Simulation summary

compound, symmetry, system, theory, remark, result, experimental value
CdS₂Zn, "P4̄m2, tetragonal", -, r²SCAN, -, lattice parameter along the a axis 3.955 Å; lattice parameter c 5.705 Å; density 4.501 g/cm3; mean nearest-neighbour distance 2.398 Å, -
CrMoN₄W₂, "P3̄m1, trigonal", -, r²SCAN, doubtful, lattice parameter along the a axis 2.834 Å; lattice parameter c 11.09 Å; density 12.31 g/cm3; mean nearest-neighbour distance 2.128 Å; shortest N–neighbor distance in the first coordination shell 2.094 Å; longest N bond length in the first coordination shell 2.233 Å, -
Ga₂InO₆Y, "P3̄m1, trigonal", -, GGA-PBEsol, -, lattice parameter along the a axis 3.415 Å; lattice parameter c 11.81 Å; density 6.112 g/cm3; mean nearest-neighbour distance 1.992 Å; shortest Ga–neighbor distance in the first coordination shell 1.915 Å; longest Ga bond length in the first coordination shell 1.972 Å, -
Br₂MnO₂Ti, "Pmm2, orthorhombic", +2% [100] uniaxial strain, rev-vdW-DF2, -, lattice parameter along the a axis 3.512 Å; unit-cell parameter b 3.769 Å; lattice parameter c 8.534 Å; density 4.332 g/cm3; mean nearest-neighbour distance 2.179 Å; shortest Br–neighbor distance in the first coordination shell 2.513 Å, -
HfOsSi, "P6̄2m, hexagonal", -, r²SCAN, -, lattice parameter along the a axis 6.602 Å; lattice parameter c 3.717 Å; density 14.09 g/cm3; mean nearest-neighbour distance 2.568 Å, -
antiperovskite CFe₃Ga, -, ISPIN = 1, GGA-PBEsol, -, lattice parameter along the a axis 3.699 Å; density 8.178 g/cm3; mean nearest-neighbour distance 2.003 Å, -
GeNi₃PtSi₃, "Pm, monoclinic", -, GGA-PBE, -, lattice parameter along the a axis 5.348 Å; unit-cell parameter b 3.453 Å; lattice parameter c 5.810 Å; density 8.173 g/cm3; mean nearest-neighbour distance 2.340 Å; conventional unit cell angle β 90.14 deg, -
Cs2LiV3F12, R-3m, -, PBE+U, -, lattice parameter along the a axis 7.537 Å; lattice parameter c 18.11 Å, -
MoN₂W, "Pmm2, orthorhombic", -1.5% [100] uniaxial strain, r²SCAN, -, lattice parameter along the a axis 2.817 Å; unit-cell parameter b 2.885 Å; lattice parameter c 4.980 Å; density 12.63 g/cm3; mean nearest-neighbour distance 2.169 Å; shortest W–neighbor distance in the first coordination shell 2.158 Å, -
Mo₂S₃Se, -, "freestanding sheet, uniaxially strained by -1.6% along a shortest lattice vector", GGA-PBEsol, -, lattice parameter along the a axis 6.235 Å; unit-cell parameter b 11.02 Å; mean nearest-neighbour distance 2.403 Å; thickness between the outermost atoms 3.453 Å; shortest Se–neighbor distance in the first coordination shell 2.509 Å; longest Se bond length in the first coordination shell 2.523 Å, -
C₅Mo₂NbW₂, "R3̄m, rhombohedral", at a pressure of 10 GPa, GGA-PBEsol, -, lattice parameter along the a axis 3.053 Å; lattice parameter c 37.51 Å; density 11.73 g/cm3; mean nearest-neighbour distance 2.148 Å; average nearest-neighbor distance at the 6-coordinate Mo site 2.160 Å, -
SiGe, Imm2, -1% biaxial strain in the (001) plane, GGA-PBE, -, lattice parameter along the a axis 3.913 Å; unit-cell parameter b 12.92 Å; lattice parameter c 6.873 Å; density 3.850 g/cm3; mean nearest-neighbour distance 2.397 Å; shortest Si–neighbor distance in the first coordination shell 2.377 Å, -
Ga3AlAs3Sb, P3m1, -, GGA-PBEsol, -, lattice parameter along the a axis 4.081 Å; lattice parameter c 13.47 Å; density 4.979 g/cm3; mean nearest-neighbour distance 2.483 Å; shortest Ga–neighbor distance in the first coordination shell 2.466 Å; longest Ga bond length in the first coordination shell 2.642 Å, -
La₂Mn₂O₃Se₂, "I4/mmm, tetragonal", FM spin arrangement, GGA-PBE, -, lattice parameter along the a axis 4.147 Å; lattice parameter c 19.11 Å; density 5.999 g/cm3; mean nearest-neighbour distance 2.379 Å, "La2Mn2O3Se2 (I4/mmm): a = 4.141, c = 18.859 Å (powder, 295 K, X-ray Rietveld refinement)"
CdCu₃O₈SiSn, "R3m, rhombohedral", -, GGA-PBEsol, -, lattice parameter along the a axis 5.772 Å; lattice parameter c 16.30 Å; density 6.121 g/cm3; mean nearest-neighbour distance 1.863 Å; shortest Cu–neighbor distance in the first coordination shell 1.941 Å; longest Cu bond length in the first coordination shell 2.263 Å, -
V6Ni16Si7, Fm-3m, -, GGA-PBE, -, lattice parameter along the a axis 11.04 Å, a = 11.153 Å (Th6Mn23 type (G phase))